First-principles data

| Formula | Symmetry | Case | experiment | Theory | Remark | Result |
|---|---|---|---|---|---|---|
| MoS2Se2W | Cm | -1.5% (100) biaxial strain | - | r2SCAN+rVV10 | - | directional harmonic mean hole mass ⟨1/m_h*⟩⁻¹ 0.873 m_0 |
| MgS2Sn | P4mm | - | - | DFT-LDA | - | calculated minimum direct energy gap 1.108 eV |
| Ir2Si2Zn | P-3m1 | +0.5% (0001) biaxial strain | - | GGA-PBE | - | a 4.028 Å; ρ_calc 11.08 g/cm³; average nearest-neighbor distance 2.422 Å; minimum first-shell coordination distance d_min of Ir 2.384 Å; longest Ir–neighbour distance in the first coordination sphere 2.574 Å; strain perpendicular to the (0001) plane -1.062 % |
| antifluorite Li2Te | Fm-3m | under an applied pressure of 1.5 GPa | Li2Te (antifluorite, Fm-3m) at ambient pressure: a = 6.517 Å; Li2Te (fluorite, Fm-3m) at ambient pressure: density 3.39 g/cm³ (X-ray) | r²SCAN | - | a 6.391 Å; ρ_calc 3.600 g/cm³; average nearest-neighbor distance 2.767 Å; minimum first-shell coordination distance d_min of Li 2.767 Å; longest Li–neighbour distance in the first coordination sphere 2.767 Å; change in cell volume -4.933 % |
| SrO | P4/nmm | - | - | r2SCAN+rVV10 | doubtful | directional harmonic mean hole mass ⟨1/m_h*⟩⁻¹ 1.481 m_0 |
| CuPt-ordered As2GaIn | - | +0.8% (0001) biaxial strain | - | GGA-PBEsol | - | volume 25.8 A^3/atom |
| Fe7La3Si2 | P6_3/mmc | - | - | GGA-PBE | - | volume 16.3 A^3/atom |
| Mn | Im-3m | under an applied pressure of 3 GPa | Mn (I-43m) at ambient pressure: volume 12.21 Å³/atom (298 K, diffraction) | MEAM (force field) | - | volume 12.2 A^3/atom |
| S2W | P6_3/mmc | -2.4% (0001) biaxial strain | unstrained S2W (P63/mmc): band gap 1.4 eV (bulk, indirect) | r²SCAN | - | calculated VBM–CBM gap 1.04 eV |
| Cu2GaInO4 | P2/m | - | - | MACE-MPA-0 (machine-learned potential) | without LO-TO splitting | highest-frequency Γ mode without LO–TO splitting 626 1/cm |
| N2WZr | P-6m2 | under an applied pressure of 4 GPa | - | DFT-LDA | - | calculated VBM–CBM gap 0.00 eV |
| AgLaO3 | Pm-3m | - | - | MACE-MPA-0 (machine-learned potential) | - | volume 13.7 A^3/atom |
| MgHgTe2 | P4/mmm | - | - | GGA-PBEsol | - | N(E) within ~0.4 eV of E_F 0.335 states/eV per atom |
| NbS4W | P-6m2 | - | - | vdW-DF-cx | - | E_f -1.06 eV/atom |
| N3Ta2Zr | P-3m1 | - | - | GGA-PBEsol | - | E_f -1.39 eV/atom |
| BaCaHf2O6 | P4/mmm | with the lattice vectors of BaSrHf2O6 | - | GGA-PBE | - | average electron effective mass 0.48 m_0 |
| As2S2SnTe2 | I-4m2 | - | - | r²SCAN | - | N(E) within ~0.2 eV of E_F 0.576 states/eV per atom |
| KAg2TaS4 | I-42m | - | - | PET-OMAD-S (machine-learned potential) | doubtful: it relaxed to a cell whose proportions differ from the given one's by over 8% | volume 24.1 A^3/atom |
| H2Sb2HfO6 | P-3m1 | - | - | LDA+U | - | average electron effective mass 0.52 m_0 |
| GeS2Se2Sn | - | nanosheet, strained -2.4% along both in-plane axes | - | HSE | - | electron affinity (EA) 5.15 eV |
| Hf2VN3 | P-3m1 | -2.4% biaxial strain in the (11-20) plane | - | r²SCAN | - | volume 10.4 A^3/atom |
| HfO8Si2Sn | I-4m2 | -1.2% (001) biaxial strain | - | GGA-PBE | - | energy difference ΔE with respect to the unstrained lattice 3.670 meV/atom; direction-averaged in-plane stress σ_ip (positive for tension) -4.230 GPa |
| Al3As2Ga3Sb4 | Pmm2 | - | - | PET-OMat-S (machine-learned potential) | - | frequency of the lowest Γ-point optical mode (negative values denote imaginary frequencies) 43.56 1/cm |
| Al2AsP | Pmm2 | - | - | PW91 | - | energy measured from that of the P-4m2 ordering with an unlike-pair fraction of 22% 0.489 meV/atom |
| CdMg2O4Zn | Pm | +1% (001) biaxial strain | - | GGA-PBEsol | - | longest Mg–neighbour distance in the first coordination sphere 2.018 Å; strain perpendicular to the (001) plane -1.097 % |
| Sn5Ge7 | C2 | - | - | GGA-PBEsol | - | volume 24.2 A^3/atom |
| CrNaO2 | C2/m | -1.5% strain applied along the [001] axis | - | r²SCAN | - | total magnetic moment per atom 0.00 μB/atom |
| BeCd2HgTe4 | Pm | - | - | GGA-PBE | - | frequency of the lowest Γ-point optical mode (negative values denote imaginary frequencies) 25.90 1/cm |
| Y2GeSiO7 | Cm | - | - | MACE-MPA-0 (machine-learned potential) | - | compression modulus 127 GPa |
| Nb2O6PbSr | P4/mmm | biaxially strained by +2.4% in the (001) plane, cell otherwise fixed | - | PET-OMAD-S (machine-learned potential) | - | energy difference ΔE with respect to the unstrained lattice 19.54 meV/atom; direction-averaged in-plane stress σ_ip (positive for tension) 9.476 GPa |
| B2O7SrTi2 | R32 | +3% strain applied along the [11-20] axis | - | r2SCAN+rVV10 | - | maximum local spin moment 0.918 μ_B |
| Mo2Se7TeW2 | Cm | +0.75% (100) biaxial strain | - | r2SCAN+rVV10 | - | volume 21.6 A^3/atom |